Calculated properties

crystal  space group  case  method  remark  result  measured
Al2Cu  P4/mmm  -  PBE+D3(BJ)  doubtful: it includes the strain energy of another functional's geometry  E_f 0.03 eV atom⁻¹  Al2Cu (θ, I4/mcm): formation enthalpy = -40.2 kJ/mol
AuAlTe2  P-3m1  -  optB88-vdW  -  density of states within about 0.2 eV of the Fermi energy 0.394 states/eV per atom; mean carrier speed at the Fermi energy 5.914 10⁵ m/s  -
CaF2-type platinum dialuminide  -  -2% biaxial strain parallel to (001)  PBEsol+SOC  -  density of states within about 0.2 eV of the Fermi energy 0.390 states/eV per atom; mean carrier speed at the Fermi energy 9.368 10⁵ m/s  -
rock-salt GeSe  Fm-3m  -  LDA  -  V/N 20.9 A^3/atom  GeSe (Pnma): volume = 22.57 Å³/atom (diffraction)
TaNb5CN5  P3m1  -  PBEsol  -  density of states within about 0.4 eV of the Fermi energy 0.439 states/eV per atom  -
hexagonal lanthanum oxide  -  +1.5% biaxial strain parallel to (0001)  r²SCAN  -  harmonic mean of the directional hole effective masses 1.744 m_0  -
ordered In0.2Ga0.8P  R3m  under 0.5 GPa  GFN1-xTB (tight binding)  -  V/N 22.8 A^3/atom  -
cesium hexabromostannate  Fm-3m  -  HSEsol  -  theoretical bandgap 2.44 eV  -
Co2Ni3Si10  I4/mmm  -  BLYP  -  V/N 13.8 A^3/atom  -
Ta2Ag  P-3m1  -  MACE-MPA-0 (machine-learned potential)  -  bulk modulus B 128 GPa  -
ecandrewsite (zinc metatitanate)  -  -  vdW-DF  -  theoretical bandgap 3.12 eV  band gap = 3.1 eV
ordered In0.5Sc0.5N  Cm  -  PBEsol  without LO-TO splitting  highest optical phonon frequency at Γ 601 cm⁻¹  -
BaSrZr2O6  Fm-3m  +2.25% shear, axes [110] and [001]  optB88-vdW  -  strain energy 1.962 meV per atom; shear stress σs 1.901 GPa  -
Ga7PAs6  R3  -  GFN1-xTB (tight binding)  -  bulk modulus B 57 GPa  -
antimony trisulfide  P-3m1  -  PBE+D3(BJ)  -  mass density 4.672 g cm⁻³; nearest-neighbor distance averaged over all atoms 2.702 Å; lattice constant a 3.874 Å; unit-cell parameter c 9.290 Å; avg. NN distance at the Sb site (6 neighbors) 2.765 Å  Sb2S3 (stibnite, Pnma): density = 4.56 g/cm³
ZrTa3Nb4N8  P3m1  +1% biaxial strain parallel to (0001)  r²SCAN  -  V/N 11.0 A^3/atom  -